Computed values

Compound; Space group; Case; Functional; Remark; Result; experiment
triclinic MgVO3; P-1; -; r2SCAN+U; -; calculated E_gap 1.51 eV; -
quaternary Heusler MnCoNiSn; -; -; r2SCAN, quasi-harmonic to first order; -; "αV/3 at 300 K (r2SCAN) 10.9 ppm/°C; r²SCAN mean coefficient of linear thermal expansion (CLTE) between 300 and 1000 K 11.3 ppm/°C; average Grüneisen parameter at 300 K (r2SCAN) 1.74; αV BT (300 K, r²SCAN) 4.92 MPa/K"; -
monoclinic MnV4O12; C2; -; r2SCAN+U; -; "shear modulus 28 GPa; Young modulus 72 GPa"; -
monoclinic CsBSe3; P21/c; -; DD-RSH-CAM with spin-orbit coupling; -; calculated minimum direct energy gap less the fundamental gap with the dielectric-dependent range-separated hybrid DD-RSH-CAM 0.11 eV; -
orthorhombic SrMgCu10; Pmmm; -; DFT-r2SCAN; -; mean atomic volume 14.6 Å³ per atom; -
Ca5Ge3O11; P-1; -; DFT-r2SCAN; -; "lattice thermal conductivity κa at 300 K from r2SCAN BTE calculations 2.27 W m-1 K-1; κph(300 K) parallel to b from the Peierls–Boltzmann equation at the r²SCAN level 2.22 W m-1 K-1; c-axis lattice thermal conductivity at 300 K from the Boltzmann transport equation with r2SCAN 1.56 W m-1 K-1; phonon MFP at 50% of cumulative κL at 300 K from the Boltzmann transport equation with r2SCAN 11.2 nm; Tr(κL)/3 of the isotopically pure material at 300 K (BTE, r2SCAN functional) 2.04 W m-1 K-1; relative weight of four-phonon processes in the scattering of heat-conducting phonons at 300 K (r2SCAN Boltzmann transport) 13.3 %"; -
orthorhombic ZrP2; Pnma; -; DFT-r2SCAN; -; net magnetic moment μ 0.00 μB per atom; -
monoclinic Ca2CuGe2; C2/m; -; DFT-r2SCAN; -; "shear modulus 44 GPa; Young modulus 107 GPa"; -
trigonal Li2CeAs2; P-3m1; -; DFT-HSE06; -; calculated E_gap 1.19 eV; -
NiGe(BO3)2; R-3; -; DFT-HSE06; without scattering by spins; "HSE06 lattice thermal conductivity in the a direction at 300 K from the phonon BTE 21.58 W m-1 K-1; κ_lat along the b axis at 300 K from the phonon Boltzmann equation in HSE06 21.58 W m-1 K-1; c-axis κl at T = 300 K obtained by solving the BTE at the HSE06 level 15.50 W m-1 K-1; isotopically pure mean κL at 300 K (HSE06, BTE) 20.22 W m-1 K-1; largest principal value of the lattice thermal conductivity tensor at 300 K (HSE06, phonon BTE) 21.58 W m-1 K-1"; -
orthorhombic KNbWO6; Ima2; -; the Bethe-Salpeter equation for an X-ray absorption spectrum (on r2SCAN's bands); at one of O's 4 sites; X-ray absorption cross section at the first maximum of the oxygen K edge from the Bethe–Salpeter equation 2.19 Mb; -
hexagonal Ti10Ga3As3; P-62m; -; DFT-r2SCAN; -; r2SCAN electron-phonon resistivity at 300 K in the lowest-resistivity direction, including any SOC correction 44.23 uOhm cm; -
trigonal SrCu2GeS4(0001); P3221; -; DFT-r2SCAN; -; surface energy γ 0.58 J m-2; -
orthorhombic GeSe2; Fdd2; -; DFT-HSE06; -; calculated E_gap 2.53 eV; GeSe2 (P21/c): band gap = 2.74 eV (at an unstated temperature)
tetragonal Pd4Cu3Al2(112); I4/mmm; -; DFT-r2SCAN; -; electron work function 4.70 eV; -
orthorhombic InAsSe3; Cmc21; -; r2SCAN with the gap of HSE06, with independent particles; -; "maximum principal long-wavelength index of refraction 3.84; Wemple–DiDomenico oscillator energy 3.3 eV"; -
tetragonal BaAg2Sn2(101); I4/mmm; -; r2SCAN+rVV10; -; electron work function 2.73 eV; -
BaLu2Te4; Pnma; -; DFT-r2SCAN; without LO-TO splitting; highest phonon wavenumber at q = 0 (without LO–TO splitting) 159 1/cm; -
tetragonal AgCd2AlTe4; I-42m; -; DFT-HSE06; -; calculated E_gap 1.77 eV; -
trigonal PbIr2O6(0001); P-31m; -; DFT-r2SCAN; -; surface energy γ 0.40 J m-2; -
1:2 ordered perovskite Ba3MgNb2O9; -; -; r2SCANh; -; formation energy from the elements -3.23 eV per atom; -
tetragonal Cu2FeSnTe4; I-42m; -; DFT-r2SCAN; -; "calculated density 5.92 g/cm^3; energy above the lowest-energy combination of other phases 38 meV atom⁻¹; cohesive energy 3.24 eV per atom"; -
cubic PdAsSe; P213; -; DFT-PBEsol; -; net magnetic moment μ 0.00 μB per atom; -
cristobalite-type BPO4; I-4; -; DFT-r2SCAN; -; "lattice thermal conductivity κa at 300 K from r2SCAN BTE calculations 54.68 W m-1 K-1; κph(300 K) parallel to b from the Peierls–Boltzmann equation at the r²SCAN level 54.68 W m-1 K-1; c-axis lattice thermal conductivity at 300 K from the Boltzmann transport equation with r2SCAN 47.39 W m-1 K-1; phonon MFP at 50% of cumulative κL at 300 K from the Boltzmann transport equation with r2SCAN 49.3 nm; Tr(κL)/3 of the isotopically pure material at 300 K (BTE, r2SCAN functional) 52.50 W m-1 K-1; relative weight of four-phonon processes in the scattering of heat-conducting phonons at 300 K (r2SCAN Boltzmann transport) 9.1 %"; -
monoclinic Sr2DyMoO6; P21/c; -; DFT-HSE06; 4f levels left out; calculated E_gap 1.21 eV; -
tetragonal InGaN2; I-42d; -; r2SCANh; -; net magnetic moment μ 0.00 μB per atom; -
monoclinic PdSnAs(011); P21/c; -; DFT-r2SCAN; -; surface energy γ 0.92 J m-2; -
hexagonal SrPtZn3Ge; P-6m2; -; DFT-r2SCAN; -; "root mean square Fermi velocity 6.27 10⁵ m/s; plasma energy along the a direction 3.94 eV; plasma frequency ωp along b 3.94 eV; c-axis plasma frequency 5.81 eV"; -
tetragonal HgZnSn2As4; I-4; temperature: 300; DFT-HSE06; -; "4-phonon scattering normalised by total scattering for heat-transporting modes at 300 K (phonon Boltzmann equation, HSE06 hybrid DFT) 21.0 %; phonon MFP at 50% of cumulative κL at 300 K from the HSE06 Boltzmann transport equation 186.1 nm"; -
orthorhombic CuSbS2; Pnma; -; r2SCAN with the gap of HSE06, with independent particles; -; "maximum principal long-wavelength index of refraction 3.39; Wemple–DiDomenico oscillator energy 3.9 eV"; -
stillwellite-type LaSiBO5; P31; -; r2SCANh; -; "calculated minimum vertical gap between the valence and conduction bands 6.67 eV; calculated band gap with SOC 6.65 eV; calculated density 4.66 g/cm^3; energy above the lowest-energy combination of other phases -28 meV atom⁻¹"; -
hexagonal Sr3SbBO3; P63/mmc; -; r2SCAN+rVV10; -; highest principal lattice thermal conductivity (LTC) at 300 K from an r2SCAN phonon BTE calculation 3.34 W m-1 K-1; -